Simulation summary

NbVO5 (010) (#8), 9.3 Å film; HSE06; computed electronic band gap 3.14 eV
spinel ZnIn2O4 (Fd-3m); HSE06@PBE; computed electronic band gap 2.87 eV
BaCa2PbO (#123); PBEsol; computed electronic band gap 0.00 eV
Pb2SSe (11-20) (#166), 10.8 Å film; LDA; computed electronic band gap 0.00 eV [measured: bulk PbS0.5Se0.5 (alloy, Fm-3m): band gap = 0.33 eV (300 K)]
BiSb, (11-20) slab, about 9 Å thick, with As for the outermost Sb; PBEsol; computed electronic band gap 0.23 eV
ferroelectric LiNbO3 (R3c); PBE0; computed electronic band gap 5.73 eV [measured: band gap = 4.19 eV (ultraviolet reflectivity)]
Sr2TiSnO6 (#225); HSE06; computed electronic band gap 4.65 eV
Ga2Al2SiO8 (001) (#12), 7.5 Å film; PBE0; computed electronic band gap 3.99 eV
MgZnIn4O8 (#216); HSEsol; computed electronic band gap 3.12 eV
NbN (#109); HSE06@PBE; computed electronic band gap 0.91 eV [measured: NbN (phase not stated): band gap = 0 eV (a metal, no gap)]
SnGeSe2 (#26); PBE; computed electronic band gap 0.62 eV
LiSrSb (Pnma), (010) surface, 4.7 Å film; PBE0@PBE; computed electronic band gap 1.94 eV
ScAlN2 (10-10) (#166), 4.4 Å film; RPBE; computed electronic band gap 0.22 eV
Hf2CN (#59); LDA; computed electronic band gap 0.00 eV
TaAl (P-6m2), (11-20) surface, 8.8 Å film; WC; computed electronic band gap 0.00 eV [measured: bulk TaAl (phase not stated): band gap = 0 eV (metallic, no gap)]
θ-Al2O3 (110), 8.6 Å film; PBE+D3(BJ); computed electronic band gap 3.14 eV [measured: bulk Al2O3 (θ, C2/m): band gap = 7.4 eV]
Ca2P (10-11) (#166), 14.2 Å film; PBEsol; computed electronic band gap 0.00 eV
thortveitite-type Sc2Si2O7; PW91; computed electronic band gap 4.32 eV
SiSn (110) (#216), 8.5 Å film, hydrogen-capped; LAK; computed electronic band gap 1.75 eV
HfC, (110) slab, about 14 Å thick, with Ta for the outermost Hf; revPBE; computed electronic band gap 0.00 eV
L12 Ag3Au (111) (#221), 7.2 Å film; PBE; computed electronic band gap 0.00 eV
Pb5SSe2Te2 (#160); LDA; computed electronic band gap 0.34 eV
B20 RhSi (001), 9.4 Å film; WC; computed electronic band gap 0.00 eV
rhombohedral LaOF (R-3m), (0001) surface, 6.7 Å film; r2SCAN; computed electronic band gap 4.66 eV